DFT results

platinum indium phosphide Pt5InP in #123; SevenNet-l3i5 (machine-learned potential); mean atomic volume: 16.2 Å3/atom
C14 TaCr2, at a pressure of 5 GPa; PBE; near-Fermi-level density of states (DOS, window half-width ≈ 0.4 eV): 0.938 states/eV per atom
cesium magnesium nickel fluoride Cs3MgNi2F9 in #194; PBE+U; ΔEf: -2.90 eV/atom
MgCdSe2 in P3m1; PBE; wavenumber of the lowest-lying optical phonon at the Brillouin zone centre (negative if imaginary): 43.54 cm⁻¹
copper osmium calcium oxide CuOsCa2O6 in #225; rVV10; mean atomic volume: 12.2 Å3/atom
tungsten chromium oxide WCrO6 in #6; PBE; electron effective mass m*: 1.53 mₑ
Bi2FeAlO6 in R3; LDA+U (remark: not the ground state); maximum local spin moment: 4.147 μ_B
indium gallium aluminum nitride In2GaAlN4 in #6; rSCAN; mean atomic volume: 13.2 Å3/atom
HfTiO4 in Pc; LDA; mean atomic volume: 10.5 Å3/atom
ZnTe (zinc telluride) in #216, under uniaxial strain of +1.5% in the [110] direction; bond-order (force field); mean atomic volume: 27.5 Å3/atom; vs expt.: unstrained ZnTe (F-43m): volume = 28.22 Å³/atom (diffraction)
Heusler LaAu2In in Fm-3m; LDA; near-Fermi-level density of states (DOS, window half-width ≈ 0.2 eV): 0.496 states/eV per atom; mean magnitude of the group velocity on the Fermi surface: 7.422 10⁵ m/s
tin silicide SnSi3 in #115; r2SCAN (remark: without LO-TO splitting); highest optical phonon frequency at Γ: 458 cm⁻¹
barium silver zirconium telluride BaAg2ZrTe4 in #35, under uniaxial strain of +1% in the [010] direction; AM05; electron effective mass m*: 0.52 mₑ
W-Mo compound WMo in #65; PBE+rVV10L; near-Fermi-level density of states (DOS, window half-width ≈ 0.2 eV): 0.534 states/eV per atom
Fe2S3 (diiron trisulfide) in #167; LDA; mean atomic volume: 12.9 Å3/atom
Zr4TaNbMo2N8 in #42, +2% equibiaxial strain in (001); PBEsol; near-Fermi-level density of states (DOS, window half-width ≈ 0.4 eV): 0.353 states/eV per atom; E_strain: 15.70 meV per atom; average in-plane normal stress (+ tensile, − compressive): 11.47 GPa